Calculated properties

DFT-PBEsol gives inverse Heusler Mn2FeGa [F-43m] (under biaxial strain of -3% in the (001) plane) (remark: doubtful) a magnetic moment per atom of 0.27 μB per atom. As measured, unstrained Mn2FeGa (tetragonal Heusler (D0_22-type), I4/mmm) has a saturation moment per atom of 0.1775 μB (5 K, magnetometry).
N12 predicts that MnCo4Pd [P2/m] has a magnetic moment per atom of 1.64 μB per atom.
LDA+U predicts that GdIr2Si2 [I4/mmm] (+2% biaxial strain in the (001) plane, other dimensions held) has a magnetic moment per atom of 0.00 μB per atom.
DFT (LDA) gives MnCN2 [P-6m2] a magnetic moment per atom of 0.00 μB per atom.
AM05 predicts that Cr3Cu2 [I4/mmm] (4 GPa) (remark: doubtful) has a magnetic moment per atom of 0.62 μB per atom.
DFT-PBEsol predicts that NaTlFe2S4 [C2] (remark: doubtful: a reported test of magnetic order or of stability may not show what is said of it) has a magnetic moment per atom of 0.00 μB per atom.
DFT-r2SCAN predicts that Ta6Cr2FeCo3 [Immm] has a magnetic moment per atom of 0.42 μB per atom.
DFT-HSE06 gives NiZrF6 [Fm-3m] a magnetic moment per atom of 0.25 μB per atom.
AM05 predicts that PtNi3O6 [R3] ((0001) in-plane biaxial strain of +3%, no out-of-plane cell relaxation) has a magnetic moment per atom of 0.00 μB per atom.
DFT-r2SCAN predicts that Ti2MoVN4 [P3m1] has a magnetic moment per atom of 0.21 μB per atom.
DFT-r2SCAN predicts that TiAu5 [Cmmm] (5 GPa) has a magnetic moment per atom of 0.17 μB per atom.
vdW-DF2 gives Mn3Pb [P63/mmc] a magnetic moment per atom of 1.13 μB per atom.
r²SCAN+SOC predicts that AlB2-type CrB2 [P6/mmm] (+0.75% shear deformation between [1-100] and [11-20]) has a magnetic moment per atom of 0.67 μB per atom.
LDA+U predicts that ZnNi5V4O16 [C2/m] has a magnetic moment per atom of 0.38 μB per atom.
PBEsol+U gives MnTiF6 [Fm-3m] (-1% [111] uniaxial strain) a magnetic moment per atom of 0.62 μB per atom.
DFT (LDA) gives D022 VPt3 [I4/mmm] (under biaxial strain of +1% in the (100) plane) a magnetic moment per atom of 0.09 μB per atom. Measurements on unstrained VPt3 (I4/mmm) find a saturation moment per atom of 0.025 μB (4.2 K, high-field magnetization to 150 kOe).
DFT (LDA) gives VFeO3 [R3c] (remark: doubtful) a magnetic moment per atom of 0.60 μB per atom. Measurements on VFeO3 (phase not stated) find a saturation moment per atom of 0.03 μB (4.2 K, at 11 kG, weak net moment, vibrating coil magnetometer).
r²SCAN+SOC gives CoMn2Ni [P4/mmm] (remark: not the ground state) a magnetic moment per atom of 2.12 μB per atom.
r²SCAN+SOC gives L12 Ni3In a magnetic moment per atom of 0.23 μB per atom.
DFT-PBEsol gives CoCu2In2 [P3m1] (8 GPa) (remark: doubtful) a magnetic moment per atom of 0.00 μB per atom.
MN15-L predicts that full-Heusler MnCo2Sn has a magnetic moment per atom of 1.46 μB per atom. In experiments on MnCo2Sn (Fm-3m), the saturation moment per atom is 1.27 μB (saturation magnetisation).
DFT-PBEsol gives Heusler MnFe2Si ((110) in-plane biaxial strain of +1.6%, no out-of-plane cell relaxation) a magnetic moment per atom of 0.75 μB per atom. In the lab, unstrained MnFe2Si (Fm-3m) shows a saturation moment per atom of 0.575 μB (saturation magnetization).
DFT-r2SCAN predicts that Ba2FeAg [R3m] has a magnetic moment per atom of 0.00 μB per atom.
BEEF-vdW gives ordered CuBr1.5Cl0.5 [Pm] (constrained to the Ag2Br3Cl lattice) (remark: doubtful: it relaxed to a cell whose proportions differ from the given one's by over 8%) a magnetic moment per atom of 0.29 μB per atom.
DFT-HSE06 predicts that La2FeAlO6 [I4/m] ((001) in-plane biaxial strain of +3%, no out-of-plane cell relaxation) (remark: not the ground state; doubtful: two programs disagree under PBEsol) has a magnetic moment per atom of 0.50 μB per atom.
DFT-r2SCAN predicts that Fe2PdPt [I-4m2] has a magnetic moment per atom of 1.77 μB per atom.
PBEsol+SOC gives Hg2CuTi-type Ti2CoGa a magnetic moment per atom of 0.50 μB per atom.
PBEsol+SOC predicts that CoNi7 [Fm-3m] (constrained to the CoIr7 lattice) has a magnetic moment per atom of 0.87 μB per atom.
HISS predicts that FeCo2In3Ga [C2/m] has a magnetic moment per atom of 0.92 μB per atom.
DFT-HSE06 gives BaIrSiO6 [P312] a magnetic moment per atom of 0.33 μB per atom.
DFT-PBEsol gives CrIr3 [Pm-3m] (+1% [111] uniaxial strain) a magnetic moment per atom of 0.30 μB per atom.
rMS-RPBEl gives CrNiP [P-62m] a magnetic moment per atom of 0.98 μB per atom. When CrNiP (Pnma) is measured, the saturation moment per atom is 0.272 μB (polycrystal, 4.2 K, SQUID magnetometry).